compound, space group, case, experimental value, method, remark, result
indium phosphide (InP), I4/m, P = 1 GPa, "InP (zinc blende (B3), F-43m) at ambient pressure: highest zone-centre phonon 306.9 cm⁻¹ (confocal micro-Raman)", PBEsol, without LO-TO splitting, highest optical phonon frequency at Γ 361 1/cm
La2RhSe, P4/mmm, -, -, r2SCAN, -, formation energy from the elements -1.44 eV per atom
KZrF5, Immm, -1.5% (001) biaxial strain, -, r2SCAN, -, cell length a 4.125 Å; lattice constant b 7.305 Å; lattice parameter c 9.127 Å; ρ_calc 2.720 g/cm³; avg. NN distance rNN 2.080 Å; minimum first-shell coordination distance d_min of Zr 1.973 Å
NaSbO2, C2/c, -, -, r2SCAN, -, mean atomic volume 15.5 Å³/atom